How well do first-principles methods describe rutile MnF2?

### Shear modulus
| source | value | notes |
|---|---|---|
| DFT-PBE | 27.13 GPa | calculated |
| DFT-PBEsol | 27 GPa | calculated |
| SCAN | 30.7 GPa | calculated |
| optB86b-vdW | 26.8 GPa | calculated |
| DFT (LDA) | 27.3 GPa | calculated |
| r2SCAN+U | 30 GPa | calculated |
| DFT-HSE06 | 30.7 GPa | calculated |
| vdW-DF-cx | 27 GPa | calculated |
| BEEF-vdW | 27.5 GPa | calculated |
| PBEsol+U | 29.18 GPa | calculated |
| PBE0 | 30.7 GPa | calculated |
| DFT-r2SCAN | 29 GPa | calculated |
| revTPSS | 26.2 GPa | calculated |
| r2SCAN+D4 | 28.1 GPa | calculated |
| measured | 30.8 GPa | rutile, 298 K, Hill average from single-crystal elastic constants, ultrasonic pulse |
| measured | 31.65 GPa | rutile, 300 K, Hill average of single-crystal constants, pulse ultrasonic |
| measured | 30 GPa | single crystal, Voigt-Reuss-Hill average of measured single-crystal constants |

### Volume
| source | value | notes |
|---|---|---|
| vdW-DF-cx | 13.11 Å³/atom | calculated |
| BLYP | 13.8 Å³/atom | calculated |
| BEEF-vdW | 13.92 Å³/atom | calculated |
| RPBE | 14.18 Å³/atom | calculated |
| PBE0 | 13.24 Å³/atom | calculated |
| PET-OMat-S (machine-learned potential) | 13.8 Å³/atom | calculated |
| revTPSS | 13.23 Å³/atom | calculated |
| DFT-PBEsol | 12.88 Å³/atom | calculated |
| DFT-HSE06 | 13.25 Å³/atom | calculated |
| DFT-PBE | 13.5 Å³/atom | calculated |
| r2SCAN+D4 | 12.92 Å³/atom | calculated |
| AM05 | 13.08 Å³/atom | calculated |
| DFT-r2SCAN | 13.01 Å³/atom | calculated |
| PBE+U | 13.65 Å³/atom | calculated |
| measured | 13.11 Å³/atom | diffraction |
| measured | 13.10 Å³/atom | diffraction |

### Néel temperature
| source | value | notes |
|---|---|---|
| r2SCAN+rVV10 fit to orders, Monte Carlo | 101 K | calculated |
| r2SCAN+U fit to orders, Monte Carlo | 59 K | calculated |
| r2SCAN+U | 59 K | calculated |
| measured | 67 K | rutile |
| measured | 67.3 K | polycrystal, heat capacity |